Relaxed structures from a DFT study of Ni on Zn's site in ZnS (F-43m)

They can include metastable forms and reference structures, such as a clean host or a free molecule. Learned potentials proposed many of the starting structures, and made any amorphous part.

A periodic cell (NiS27Zn26, atomic moments summing to 1.8 μB), relaxed in r2SCAN with forces of up to 0.11 eV/Å left:
54
Lattice="-8.0852 0 8.0852 0 8.0852 8.0852 -8.0852 8.0852 0" pbc="T T T"
Zn -2.678 0.004 2.679
Zn -5.391 2.698 2.694
Zn -8.087 5.411 2.683
Zn -2.69 5.376 2.69
Zn -5.365 8.071 2.719
Zn -8.078 10.77 2.696
S -4.041 4.03 4.047
S -6.734 6.726 4.054
S -9.427 9.422 4.05
Zn -10.783 5.397 5.389
Zn -5.396 5.376 5.396
Zn -13.488 8.084 5.405
Zn -8.082 8.083 5.397
Zn -2.72 8.072 5.361
Zn -10.777 10.782 5.393
Zn -5.398 10.792 5.393
S -6.74 4.018 6.746
S -9.432 6.729 6.742
S -4.051 6.725 6.737
S -12.123 9.423 6.741
S -6.736 9.429 6.741
S -9.43 12.127 6.74
Ni -8.096 0.114 8.079
Zn -13.489 5.413 8.08
Zn -8.083 5.39 8.082
Zn -2.675 5.418 8.088
Zn -10.778 8.086 8.088
Zn -5.396 8.081 8.085
Zn -13.471 10.771 8.096
Zn -8.082 10.788 8.084
Zn -2.699 10.778 8.081
S -9.421 4.025 9.428
S -12.117 6.723 9.434
S -6.741 6.728 9.436
S -9.428 9.43 9.429
S -4.048 9.423 9.43
S -12.12 12.135 9.432
S -6.734 12.127 9.434
S -9.376 14.867 9.389
S -14.797 9.385 9.458
Zn -5.388 5.395 10.781
Zn -8.087 8.087 10.777
Zn -10.778 10.786 10.774
S -9.429 6.721 12.119
S -12.13 9.447 12.13
S -6.736 9.423 12.127
S -14.828 12.135 12.13
S -9.438 12.134 12.121
S -12.125 14.829 12.125
Zn -8.092 10.779 13.465
Zn -16.164 13.502 13.497
S -9.467 9.407 14.785
S -12.131 12.131 14.823
S -14.87 14.872 14.881

A periodic cell (NiS27Zn26, charge +2), relaxed in r2SCAN:
54
Lattice="-8.0852 0 8.0852 0 8.0852 8.0852 -8.0852 8.0852 0" pbc="T T T"
Zn -2.713 0.037 2.69
Zn -2.693 5.345 2.679
Zn -8.079 5.429 2.678
Zn -5.349 8.031 2.74
Zn -8.106 10.753 2.706
S -4.048 4.015 4.04
S -6.738 6.715 4.061
S -9.434 9.409 4.052
Zn -2.755 8.045 5.33
Zn -5.396 0.038 5.373
Zn -2.694 2.704 5.392
Zn -5.409 5.345 5.393
Zn -10.782 5.391 5.389
Zn -8.085 8.073 5.406
Zn -5.408 10.778 5.391
S -9.435 6.716 6.737
S -4.076 6.722 6.721
S -12.12 9.41 6.738
S -6.749 9.43 6.733
S -9.431 12.139 6.74
S -6.763 3.982 6.75
Ni -8.099 0.101 8.074
Zn -13.493 5.429 8.095
Zn -8.093 5.379 8.078
Zn -2.696 5.431 8.051
Zn -10.765 8.073 8.087
Zn -5.422 8.077 8.071
Zn -13.47 10.75 8.066
Zn -8.091 10.782 8.081
Zn -2.717 10.754 8.079
S -9.355 14.941 9.34
S -9.422 3.982 9.409
S -12.109 6.715 9.434
S -6.752 6.717 9.419
S -14.838 9.252 9.423
S -9.438 9.431 9.422
S -4.067 9.418 9.417
S -12.129 12.128 9.42
S -6.753 12.142 9.418
Zn -8.1 8.077 10.749
Zn -5.407 5.393 10.764
Zn -10.781 10.777 10.763
Zn -5.407 10.796 10.764
S -9.449 6.722 12.096
S -12.141 9.441 12.116
S -6.754 9.417 12.104
S -14.835 12.129 12.129
S -9.443 12.128 12.108
S -12.137 14.813 12.119
Zn -8.117 5.431 13.476
Zn -8.092 10.755 13.451
S -9.441 9.272 14.814
S -12.147 12.129 14.816
S -14.912 14.941 14.903

A periodic cell (NiS27Zn26, charge +2, atomic moments summing to 1.8 μB), relaxed in r2SCAN:
54
Lattice="-8.0852 0 8.0852 0 8.0852 8.0852 -8.0852 8.0852 0" pbc="T T T"
Zn -2.694 2.709 0.024
Zn -5.378 5.389 0.021
Zn -2.711 0.045 2.709
Zn -5.389 2.707 2.696
Zn -0.024 2.71 2.697
Zn -8.066 5.389 2.707
Zn -2.702 5.397 2.703
Zn -5.388 8.08 2.695
S -4.042 4.031 4.045
S -6.742 6.738 4.046
S -9.426 9.428 4.047
Zn -5.375 0.045 5.375
Zn -8.063 2.708 5.39
Zn -2.695 2.706 5.387
Zn -10.775 5.401 5.395
Zn -5.385 5.398 5.382
Zn -0.022 5.388 5.378
Zn -8.086 8.093 5.402
Zn -2.693 8.078 5.391
Zn -5.394 10.787 5.394
S -6.735 4.045 6.737
S -9.432 6.729 6.74
S -4.048 6.737 6.742
S -12.121 9.431 6.742
S -6.737 9.429 6.74
S -9.431 12.122 6.741
Zn -5.389 2.708 8.061
Zn -8.084 5.404 8.085
Zn -2.709 5.39 8.062
Zn -10.77 8.095 8.084
Zn -5.402 8.093 8.088
Zn -8.085 10.785 8.084
Ni -8.082 16.119 8.088
S -9.432 4.047 9.435
S -12.121 6.735 9.429
S -6.738 6.728 9.434
S -14.884 9.38 9.372
S -9.43 9.43 9.431
S -4.048 9.43 9.428
S -12.131 12.12 9.435
S -6.739 12.122 9.432
S -9.41 14.857 9.408
Zn -5.394 5.402 10.775
Zn -8.083 8.095 10.769
Zn -10.777 10.785 10.777
S -9.426 6.736 12.123
S -12.126 9.431 12.131
S -6.742 9.43 12.125
S -14.819 12.122 12.123
S -9.435 12.119 12.133
S -12.127 14.816 12.129
S -12.121 12.119 14.822
S -14.846 14.857 14.846
S -9.368 9.375 14.889

A periodic cell (NiS27Zn26, charge -2), relaxed in r2SCAN:
54
Lattice="-8.0852 0 8.0852 0 8.0852 8.0852 -8.0852 8.0852 0" pbc="T T T"
S -4.03 4.035 4.034
S -6.728 6.724 4.025
S -9.43 9.424 4.029
Zn -5.39 5.393 5.388
Zn -8.075 8.082 5.358
Zn -10.768 10.776 5.39
S -6.728 4.022 6.73
S -9.42 6.728 6.731
S -4.022 6.722 6.727
S -12.124 9.421 6.73
S -6.73 9.421 6.734
S -9.427 12.13 6.73
Ni -8.077 0.009 8.075
Zn -8.078 5.363 8.078
Zn -10.791 8.081 8.082
Zn -5.357 8.081 8.074
Zn -13.523 10.721 8.138
Zn -8.081 10.799 8.079
Zn -10.722 13.525 8.138
S -9.426 4.017 9.428
S -12.131 6.725 9.426
S -6.729 6.729 9.422
S -14.891 9.347 9.351
S -9.424 9.422 9.427
S -4.028 9.426 9.431
S -12.125 12.116 9.418
S -6.729 12.127 9.427
S -9.354 14.883 9.359
Zn -13.521 8.15 10.718
Zn -16.099 10.723 10.722
Zn -8.137 13.524 10.723
Zn -10.723 16.113 10.721
Zn -10.764 5.396 10.764
Zn -8.083 8.079 10.792
Zn -10.784 10.79 10.786
Zn -5.389 10.777 10.768
Zn -13.459 13.464 10.779
S -9.425 6.724 12.135
S -12.116 9.416 12.118
S -6.728 9.421 12.125
S -14.817 12.118 12.119
S -9.415 12.116 12.127
S -12.122 14.82 12.124
Zn -10.717 8.152 13.521
Zn -8.14 10.72 13.523
Zn -13.452 10.784 13.453
Zn -16.103 13.525 13.522
Zn -10.78 13.461 13.459
Zn -13.524 16.117 13.522
S -12.119 12.119 14.822
S -9.345 9.345 14.895
S -14.884 14.884 14.886
Zn -10.721 10.723 16.096
Zn -13.523 13.525 16.105

A periodic cell (NiS27Zn26, charge -1, atomic moments summing to 1 μB), relaxed in r2SCAN:
54
Lattice="-8.0852 0 8.0852 0 8.0852 8.0852 -8.0852 8.0852 0" pbc="T T T"
S -4.042 4.035 4.044
S -6.734 6.73 4.041
S -9.429 9.426 4.036
Zn -5.392 5.395 5.393
Zn -8.082 8.087 5.38
Zn -10.782 10.773 5.389
S -6.737 4.038 6.739
S -9.432 6.737 6.739
S -4.037 6.731 6.735
S -12.136 9.427 6.742
S -6.735 9.426 6.739
S -9.437 12.115 6.734
Ni -8.081 0.05 8.084
Zn -8.085 5.39 8.085
Zn -10.791 8.087 8.088
Zn -5.378 8.087 8.083
Zn -13.503 10.768 8.119
Zn -8.085 10.789 8.085
Zn -10.751 13.503 8.106
S -9.431 4.039 9.433
S -12.131 6.73 9.436
S -6.737 6.738 9.434
S -14.843 9.413 9.42
S -9.432 9.427 9.434
S -4.032 9.427 9.43
S -12.123 12.132 9.433
S -6.733 12.115 9.439
S -9.373 14.84 9.376
Zn -10.736 16.141 10.735
Zn -10.779 5.395 10.778
Zn -13.501 8.119 10.755
Zn -8.088 8.088 10.791
Zn -16.138 10.77 10.757
Zn -10.785 10.789 10.786
Zn -5.388 10.773 10.781
Zn -13.468 13.48 10.785
Zn -8.106 13.503 10.752
S -9.435 6.73 12.131
S -12.126 9.427 12.129
S -6.739 9.427 12.137
S -14.82 12.133 12.132
S -9.43 12.132 12.125
S -12.126 14.836 12.129
Zn -10.753 8.12 13.5
Zn -13.469 10.789 13.47
Zn -8.12 10.767 13.502
Zn -16.15 13.5 13.501
Zn -10.786 13.479 13.469
Zn -13.521 16.14 13.52
S -9.412 9.409 14.844
S -12.13 12.133 14.824
S -14.88 14.834 14.877
Zn -10.753 10.769 16.136
Zn -13.505 13.502 16.149

A periodic cell (NiS27Zn26, charge +1, atomic moments summing to 2.5 μB), relaxed in r2SCAN with forces of up to 0.12 eV/Å left:
54
Lattice="-8.0852 0 8.0852 0 8.0852 8.0852 -8.0852 8.0852 0" pbc="T T T"
Zn -2.689 2.697 0.019
Zn -5.385 5.394 0.015
Zn -2.702 0.028 2.701
Zn -5.389 2.707 2.696
Zn -0.018 2.698 2.69
Zn -8.072 5.394 2.699
Zn -2.699 5.396 2.699
Zn -5.393 8.081 2.692
S -4.042 4.042 4.044
S -6.74 6.741 4.044
S -9.429 9.431 4.046
Zn -5.383 0.028 5.383
Zn -8.068 2.697 5.396
Zn -2.696 2.707 5.388
Zn -10.773 5.397 5.397
Zn -5.387 5.396 5.386
Zn -0.015 5.395 5.386
Zn -8.085 8.089 5.399
Zn -2.69 8.08 5.395
Zn -5.393 10.779 5.394
S -6.738 4.045 6.74
S -9.431 6.736 6.739
S -4.044 6.741 6.742
S -12.124 9.43 6.74
S -6.738 9.432 6.738
S -9.428 12.127 6.742
Zn -5.394 2.699 8.066
Zn -8.085 5.402 8.085
Zn -2.699 5.395 8.069
Zn -10.771 8.09 8.085
Zn -5.4 8.09 8.085
Zn -8.085 10.777 8.085
Ni -8.081 16.13 8.089
S -9.43 4.045 9.432
S -12.125 6.741 9.43
S -6.738 6.736 9.433
S -14.887 9.375 9.366
S -9.431 9.433 9.432
S -4.045 9.431 9.431
S -12.129 12.123 9.434
S -6.741 12.128 9.429
S -9.398 14.87 9.396
Zn -5.397 5.397 10.773
Zn -8.085 8.09 10.771
Zn -10.776 10.779 10.778
S -9.428 6.741 12.127
S -12.126 9.433 12.13
S -6.739 9.431 12.125
S -14.822 12.123 12.125
S -9.433 12.122 12.132
S -12.127 14.817 12.128
S -12.122 12.122 14.823
S -9.363 9.37 14.895
S -14.857 14.869 14.86

A periodic cell (NiS64Zn63, atomic moments summing to 1.8 μB), relaxed in r2SCAN:
128
Lattice="-10.7802 0 10.7802 0 10.7802 10.7802 -10.7802 10.7802 0" pbc="T T T"
Zn -8.088 5.395 2.693
Zn -2.691 5.381 2.691
Zn -10.78 8.117 2.675
Zn -5.388 8.082 2.693
Zn -8.064 10.777 2.719
S -4.042 4.036 4.042
S -6.737 6.735 4.043
S -9.425 9.429 4.049
S -12.128 12.127 4.037
Zn -5.392 0.001 5.391
Zn -2.693 2.695 5.389
Zn -5.39 5.39 5.39
Zn -13.472 8.088 5.39
Zn -8.086 8.081 5.394
Zn -2.692 8.084 5.391
Zn -10.778 10.783 5.384
Zn -5.393 10.774 5.388
Zn -8.083 13.475 5.392
S -6.737 4.037 6.737
S -9.434 6.729 6.742
S -4.042 6.735 6.738
S -12.123 9.434 6.738
S -6.737 9.426 6.739
S -14.822 12.126 6.739
S -9.432 12.125 6.737
S -12.127 14.822 6.74
Zn -8.106 -0.001 8.106
Zn -13.475 5.392 8.083
Zn -8.088 5.381 8.089
Zn -2.692 5.397 8.089
Zn -16.171 8.089 8.088
Zn -10.781 8.085 8.085
Zn -5.39 8.083 8.089
Zn -13.474 10.781 8.086
Zn -8.083 10.781 8.083
Zn -2.727 10.783 8.054
Zn -16.172 13.475 8.088
Zn -10.779 13.477 8.085
Zn -5.393 13.477 8.083
S -9.439 4.026 9.436
S -12.125 6.731 9.435
S -6.741 6.731 9.433
S -14.821 9.432 9.436
S -9.432 9.431 9.432
S -4.042 9.433 9.427
S -17.519 12.124 9.437
S -12.127 12.126 9.434
S -6.737 12.126 9.432
S -14.821 14.822 9.434
S -9.433 14.823 9.434
S -12.126 17.526 9.435
Ni -10.788 0.112 10.766
Zn -16.18 5.4 10.778
Zn -10.784 5.381 10.783
Zn -5.385 5.397 10.783
Zn -18.886 8.115 10.783
Zn -13.475 8.084 10.781
Zn -8.086 8.086 10.78
Zn -2.671 8.121 10.785
Zn -16.172 10.781 10.785
Zn -10.78 10.781 10.78
Zn -5.384 10.784 10.777
Zn -18.873 13.461 10.789
Zn -13.475 13.477 10.782
Zn -8.085 13.477 10.779
Zn -10.781 16.178 10.781
S -12.128 4.017 12.125
S -14.818 6.73 12.128
S -9.435 6.732 12.125
S -17.513 9.432 12.138
S -12.128 9.431 12.129
S -6.737 9.435 12.123
S -20.198 12.079 12.145
S -14.822 12.126 12.13
S -9.433 12.127 12.127
S -4.034 12.126 12.127
S -17.519 14.818 12.126
S -12.127 14.822 12.128
S -6.738 14.821 12.128
S -14.809 17.534 12.124
S -9.434 17.521 12.129
S -12.065 20.272 12.074
Zn -8.085 5.392 13.474
Zn -10.781 8.085 13.475
Zn -5.392 8.089 13.472
Zn -13.477 10.78 13.478
Zn -8.086 10.781 13.474
Zn -21.548 13.464 13.473
Zn -16.17 13.476 13.477
Zn -10.782 13.477 13.476
Zn -5.388 13.474 13.472
Zn -13.474 16.178 13.473
Zn -13.457 21.554 13.457
S -12.128 6.731 14.82
S -14.822 9.425 14.824
S -9.436 9.433 14.822
S -17.507 12.129 14.833
S -12.13 12.126 14.824
S -6.738 12.126 14.822
S -20.21 14.823 14.826
S -14.821 14.826 14.819
S -9.433 14.822 14.823
S -17.517 17.518 14.824
S -12.123 17.534 14.808
S -14.816 20.213 14.816
Zn -10.778 5.398 16.177
Zn -8.088 8.089 16.17
Zn -10.785 10.781 16.173
Zn -13.477 13.479 16.168
Zn -8.088 13.474 16.171
Zn -16.17 16.171 16.17
Zn -10.784 16.179 16.162
S -12.136 9.435 17.519
S -14.841 12.133 17.499
S -9.437 12.125 17.52
S -17.52 14.826 17.519
S -12.126 14.824 17.514
S -20.215 17.533 17.533
S -14.824 17.519 17.517
S -17.529 20.216 17.53
Zn -10.777 8.119 18.889
Zn -10.792 13.468 18.865
Zn -18.867 16.177 18.867
S -12.158 12.097 20.183
S -14.83 14.828 20.211
S -17.533 17.534 20.217
S -20.263 20.266 20.273
Zn -13.48 13.468 21.544

A periodic cell (NiS64Zn63, charge -1, atomic moments summing to 1 μB), relaxed in r2SCAN:
128
Lattice="-10.7802 0 10.7802 0 10.7802 10.7802 -10.7802 10.7802 0" pbc="T T T"
S -4.042 4.04 4.042
S -6.738 6.737 4.042
S -9.432 9.432 4.036
S -12.126 12.129 4.034
Zn -5.391 5.391 5.389
Zn -8.094 8.096 5.381
Zn -10.78 10.782 5.37
Zn -13.467 13.466 5.379
S -6.739 4.04 6.739
S -9.433 6.735 6.736
S -4.043 6.737 6.738
S -12.127 9.434 6.736
S -6.735 9.432 6.736
S -14.825 12.127 6.737
S -9.434 12.126 6.736
S -12.128 14.822 6.734
Zn -8.094 5.382 8.093
Zn -10.782 8.085 8.081
Zn -5.381 8.096 8.094
Zn -13.478 10.78 8.083
Zn -8.082 10.783 8.082
Zn -16.184 13.464 8.096
Zn -10.778 13.479 8.082
Zn -13.469 16.177 8.091
S -9.435 4.036 9.435
S -12.127 6.739 9.433
S -6.736 6.736 9.433
S -14.825 9.434 9.433
S -9.433 9.433 9.433
S -4.035 9.432 9.432
S -17.533 12.127 9.436
S -12.127 12.127 9.433
S -6.736 12.126 9.434
S -14.827 14.821 9.433
S -9.432 14.823 9.432
S -12.131 17.516 9.429
Ni -10.764 0.051 10.76
Zn -10.781 5.379 10.78
Zn -13.48 8.085 10.779
Zn -8.082 8.085 10.781
Zn -16.192 10.782 10.78
Zn -10.78 10.782 10.78
Zn -5.37 10.782 10.779
Zn -18.908 13.443 10.819
Zn -13.478 13.479 10.782
Zn -8.082 13.479 10.778
Zn -16.17 16.173 10.79
Zn -10.78 16.189 10.779
Zn -13.432 18.906 10.803
S -12.128 4.043 12.128
S -14.825 6.736 12.128
S -9.433 6.739 12.127
S -17.524 9.431 12.128
S -12.127 9.432 12.127
S -6.736 9.434 12.127
S -20.245 12.102 12.125
S -14.825 12.126 12.126
S -9.433 12.127 12.127
S -4.033 12.128 12.124
S -17.521 14.822 12.127
S -12.128 14.823 12.127
S -6.734 14.821 12.128
S -14.816 17.525 12.122
S -9.43 17.516 12.13
S -12.065 20.26 12.068
Zn -18.894 10.808 13.445
Zn -21.533 13.457 13.447
Zn -10.803 18.905 13.434
Zn -13.424 21.538 13.424
Zn -13.469 5.385 13.468
Zn -16.18 8.096 13.466
Zn -10.779 8.085 13.479
Zn -13.479 10.782 13.478
Zn -8.083 10.78 13.477
Zn -16.178 13.477 13.477
Zn -10.783 13.479 13.478
Zn -5.379 13.466 13.465
Zn -18.864 16.169 13.478
Zn -13.477 16.18 13.476
Zn -8.092 16.177 13.468
Zn -16.162 18.867 13.475
S -12.128 6.736 14.824
S -14.825 9.432 14.825
S -9.433 9.434 14.824
S -17.517 12.127 14.825
S -12.127 12.125 14.824
S -6.737 12.127 14.824
S -20.211 14.828 14.826
S -14.822 14.824 14.822
S -9.433 14.821 14.827
S -17.516 17.523 14.824
S -12.123 17.524 14.816
S -14.812 20.22 14.812
Zn -13.467 8.096 16.179
Zn -16.171 10.793 16.17
Zn -10.781 10.782 16.19
Zn -18.864 13.478 16.164
Zn -13.478 13.477 16.177
Zn -8.096 13.465 16.183
Zn -21.553 16.173 16.17
Zn -16.171 16.172 16.171
Zn -10.79 16.173 16.169
Zn -18.866 18.866 16.178
Zn -13.476 18.867 16.161
Zn -16.17 21.554 16.169
S -12.128 9.43 17.522
S -14.825 12.127 17.517
S -9.436 12.126 17.532
S -17.518 14.823 17.518
S -12.127 14.823 17.52
S -20.215 17.516 17.516
S -14.824 17.523 17.516
S -17.525 20.218 17.524
Zn -13.445 10.808 18.892
Zn -10.818 13.445 18.904
Zn -16.164 13.478 18.863
Zn -18.864 16.18 18.863
Zn -13.478 16.169 18.864
Zn -21.537 18.894 18.895
Zn -16.179 18.866 18.865
Zn -18.916 21.525 18.915
S -12.125 12.104 20.241
S -14.826 14.828 20.212
S -17.517 17.517 20.214
S -20.259 20.219 20.258
Zn -13.446 13.458 21.532
Zn -18.896 18.895 21.536
Zn -16.171 16.173 21.552

A periodic cell (NiS64Zn63, charge +1, atomic moments summing to 2.5 μB), relaxed in r2SCAN:
128
Lattice="-10.7802 0 10.7802 0 10.7802 10.7802 -10.7802 10.7802 0" pbc="T T T"
Zn -2.695 2.7 0.018
Zn -5.39 5.391 0.009
Zn -8.079 8.085 0.018
Zn -2.702 0.028 2.701
Zn -5.394 2.701 2.698
Zn -0.018 2.701 2.695
Zn -8.082 5.391 2.698
Zn -2.698 5.396 2.698
Zn -10.764 8.085 2.7
Zn -5.388 8.084 2.699
Zn -8.085 10.769 2.695
S -4.041 4.041 4.041
S -6.738 6.738 4.042
S -9.435 9.437 4.042
S -12.121 12.124 4.044
Zn -5.39 0.012 5.39
Zn -8.082 2.702 5.386
Zn -2.698 2.701 5.393
Zn -10.771 5.391 5.39
Zn -5.39 5.392 5.39
Zn -0.009 5.391 5.39
Zn -13.472 8.088 5.396
Zn -8.082 8.084 5.393
Zn -2.699 8.084 5.387
Zn -10.778 10.781 5.405
Zn -5.39 10.774 5.39
Zn -8.087 13.473 5.394
S -6.739 4.041 6.739
S -9.433 6.739 6.739
S -4.042 6.738 6.738
S -12.128 9.431 6.74
S -6.74 9.431 6.74
S -14.82 12.127 6.74
S -9.431 12.128 6.74
S -12.128 14.82 6.74
Zn -8.079 0.028 8.078
Zn -10.764 2.7 8.085
Zn -5.387 2.701 8.082
Zn -13.473 5.395 8.088
Zn -8.082 5.396 8.082
Zn -2.698 5.39 8.082
Zn -16.164 8.088 8.089
Zn -10.778 8.089 8.089
Zn -5.394 8.084 8.081
Zn -0.019 8.086 8.079
Zn -13.472 10.782 8.089
Zn -8.088 10.78 8.088
Zn -2.695 10.769 8.086
Zn -10.781 13.473 8.088
Zn -5.393 13.473 8.087
Zn -8.087 16.166 8.087
S -9.438 4.044 9.437
S -12.129 6.739 9.431
S -6.739 6.739 9.433
S -14.82 9.431 9.432
S -9.433 9.432 9.433
S -4.043 9.438 9.435
S -17.517 12.124 9.439
S -12.127 12.126 9.434
S -6.74 12.129 9.431
S -14.82 14.82 9.433
S -9.431 14.821 9.432
S -12.123 17.52 9.437
Zn -8.085 2.701 10.761
Zn -10.78 5.408 10.78
Zn -5.391 5.391 10.77
Zn -13.472 8.089 10.782
Zn -8.089 8.089 10.778
Zn -2.702 8.086 10.761
Zn -16.156 10.781 10.782
Zn -10.78 10.781 10.78
Zn -5.406 10.781 10.778
Zn -13.472 13.473 10.779
Zn -8.088 13.473 10.781
Zn -10.78 16.159 10.78
Ni -10.778 21.539 10.782
S -12.123 4.044 12.123
S -14.821 6.739 12.128
S -9.431 6.739 12.13
S -17.518 9.438 12.125
S -12.127 9.432 12.128
S -6.74 9.431 12.129
S -20.268 12.078 12.072
S -14.82 12.128 12.13
S -9.433 12.126 12.127
S -4.044 12.124 12.121
S -17.527 14.813 12.125
S -12.129 14.821 12.129
S -6.74 14.82 12.128
S -14.814 17.525 12.126
S -9.437 17.52 12.123
S -12.091 20.26 12.088
Zn -8.088 5.396 13.473
Zn -10.782 8.089 13.472
Zn -5.396 8.088 13.471
Zn -13.473 10.78 13.473
Zn -8.089 10.783 13.472
Zn -16.167 13.473 13.473
Zn -10.779 13.473 13.472
Zn -13.473 16.166 13.473
S -12.127 6.739 14.821
S -14.821 9.431 14.821
S -9.432 9.431 14.821
S -17.527 12.124 14.814
S -12.129 12.129 14.821
S -6.739 12.127 14.821
S -20.215 14.813 14.814
S -14.823 14.82 14.823
S -9.432 14.82 14.82
S -17.518 17.517 14.822
S -12.126 17.525 14.815
S -14.815 20.214 14.815
Zn -8.089 8.089 16.164
Zn -10.782 10.781 16.155
Zn -13.473 13.473 16.167
Zn -16.17 16.171 16.17
S -12.125 9.438 17.518
S -14.813 12.123 17.528
S -9.439 12.125 17.517
S -17.517 14.82 17.518
S -12.125 14.813 17.527
S -20.215 17.525 17.527
S -14.822 17.517 17.519
S -17.525 20.214 17.526
S -14.814 14.813 20.216
S -17.526 17.525 20.215
S -12.071 12.075 20.271
S -20.251 20.26 20.251

A periodic cell (NiS27Zn26, charge +1, net moment 3 μB), relaxed in HSE06:
54
Lattice="-8.0852 0 8.0852 0 8.0852 8.0852 -8.0852 8.0852 0" pbc="T T T"
Zn -2.695 2.706 0.025
Zn -5.368 5.381 0.031
Zn -2.718 0.054 2.717
Zn -5.388 2.711 2.698
Zn -0.026 2.709 2.697
Zn -8.056 5.381 2.717
Zn -2.698 5.397 2.699
Zn -5.383 8.075 2.702
S -4.042 4.045 4.043
S -6.737 6.744 4.048
S -9.424 9.431 4.053
Zn -5.368 0.054 5.367
Zn -8.061 2.707 5.39
Zn -2.697 2.711 5.387
Zn -10.77 5.392 5.4
Zn -5.387 5.396 5.385
Zn -0.03 5.382 5.368
Zn -8.081 8.089 5.405
Zn -2.7 8.076 5.386
Zn -5.391 10.776 5.393
S -6.74 4.051 6.74
S -9.432 6.737 6.737
S -4.048 6.744 6.737
S -12.115 9.431 6.746
S -6.736 9.435 6.738
S -9.427 12.125 6.743
Zn -5.388 2.709 8.057
Zn -8.086 5.408 8.085
Zn -2.717 5.382 8.053
Zn -10.765 8.088 8.089
Zn -5.405 8.089 8.081
Zn -8.086 10.772 8.085
Ni -8.081 16.121 8.089
S -9.43 4.05 9.431
S -12.122 6.744 9.435
S -6.736 6.737 9.434
S -14.877 9.376 9.377
S -9.433 9.434 9.435
S -4.053 9.433 9.425
S -12.129 12.121 9.435
S -6.742 12.125 9.428
S -9.415 14.853 9.415
Zn -5.4 5.394 10.771
Zn -8.089 8.088 10.765
Zn -10.777 10.777 10.779
S -9.433 6.745 12.125
S -12.126 9.432 12.128
S -6.746 9.432 12.118
S -14.819 12.121 12.127
S -9.433 12.121 12.13
S -12.126 14.814 12.129
S -12.125 12.121 14.823
S -14.839 14.853 14.841
S -9.372 9.372 14.883

A periodic cell (NiS27Zn26, net moment 2 μB), relaxed in HSE06:
54
Lattice="-8.0852 0 8.0852 0 8.0852 8.0852 -8.0852 8.0852 0" pbc="T T T"
Zn -2.679 0.001 2.681
Zn -8.083 5.414 2.678
Zn -2.686 5.37 2.69
Zn -5.365 8.063 2.72
Zn -8.071 10.772 2.703
S -4.04 4.029 4.045
S -9.428 9.425 4.047
S -6.731 6.723 4.054
Zn -5.403 0.001 5.405
Zn -10.783 5.398 5.388
Zn -5.395 5.37 5.4
Zn -8.081 8.083 5.393
Zn -2.724 8.066 5.361
Zn -10.775 10.781 5.395
S -6.742 4.013 6.745
S -9.429 6.729 6.741
S -4.048 6.725 6.736
S -12.124 9.425 6.742
S -6.736 9.43 6.739
S -9.429 12.128 6.741
Ni -8.094 0.106 8.077
Zn -13.492 5.414 8.087
Zn -8.085 5.382 8.085
Zn -2.674 5.417 8.088
Zn -10.778 8.084 8.089
Zn -5.391 8.084 8.083
Zn -13.467 10.772 8.1
Zn -8.084 10.787 8.086
Zn -2.709 10.781 8.072
S -9.425 4.013 9.428
S -12.116 6.722 9.439
S -6.739 6.73 9.431
S -9.431 9.43 9.434
S -4.042 9.425 9.431
S -12.118 12.138 9.43
S -6.736 12.126 9.435
S -9.383 14.867 9.392
S -14.792 9.395 9.464
Zn -5.388 5.397 10.782
Zn -8.088 8.085 10.779
Zn -10.778 10.79 10.776
Zn -5.391 10.78 10.778
S -9.434 6.724 12.121
S -12.13 9.442 12.126
S -6.739 9.425 12.128
S -14.826 12.138 12.137
S -9.431 12.141 12.116
S -12.127 14.833 12.128
Zn -8.082 5.417 13.496
Zn -13.479 10.791 13.477
Zn -8.098 10.781 13.46
S -9.476 9.417 14.779
S -12.139 12.141 14.825
S -14.863 14.868 14.874

A periodic cell (NiS27Zn26, charge -1, net moment 1 μB), relaxed in HSE06:
54
Lattice="-8.0852 0 8.0852 0 8.0852 8.0852 -8.0852 8.0852 0" pbc="T T T"
S -4.042 4.033 4.043
S -6.735 6.73 4.036
S -9.429 9.431 4.034
Zn -5.391 5.396 5.391
Zn -8.083 8.088 5.376
Zn -10.784 10.766 5.391
S -6.734 4.034 6.737
S -9.433 6.735 6.736
S -4.033 6.729 6.738
S -12.145 9.428 6.743
S -6.732 9.431 6.733
S -9.439 12.114 6.732
Ni -8.069 0.048 8.068
Zn -8.085 5.385 8.085
Zn -10.795 8.089 8.086
Zn -5.375 8.089 8.082
Zn -13.504 10.764 8.127
Zn -8.085 10.79 8.085
Zn -10.741 13.507 8.11
S -9.435 4.04 9.437
S -12.135 6.731 9.435
S -6.733 6.735 9.435
S -14.837 9.419 9.441
S -9.437 9.43 9.438
S -4.03 9.429 9.432
S -12.121 12.135 9.425
S -6.73 12.116 9.44
S -9.391 14.855 9.396
Zn -8.11 13.505 10.745
Zn -10.744 16.146 10.746
Zn -10.781 5.399 10.778
Zn -13.496 8.117 10.759
Zn -8.086 8.088 10.794
Zn -16.141 10.773 10.76
Zn -10.791 10.794 10.79
Zn -5.39 10.767 10.782
Zn -13.466 13.474 10.79
S -9.433 6.73 12.134
S -12.125 9.425 12.13
S -6.74 9.428 12.144
S -14.826 12.131 12.132
S -9.426 12.133 12.124
S -12.124 14.832 12.126
Zn -10.757 8.116 13.496
Zn -13.465 10.794 13.465
Zn -8.125 10.766 13.502
Zn -16.149 13.498 13.501
Zn -10.79 13.474 13.466
Zn -13.511 16.134 13.51
S -9.436 9.421 14.836
S -12.129 12.13 14.828
S -14.849 14.817 14.85
Zn -10.758 10.772 16.14
Zn -13.502 13.497 16.148
